First-principles data

Crystal, Space group, System, Theory, Volume [Å³/atom], expt.
B1 ScSe, -, -1.5% isotropic strain within the (111) plane, DFT (PBEsol), 19.4, unstrained ScSe (Fm-3m): volume = 20.09 Å³/atom (diffraction)
Sc4Ir2Tl, R-3m, -, DFT (r2SCAN), 20.2, -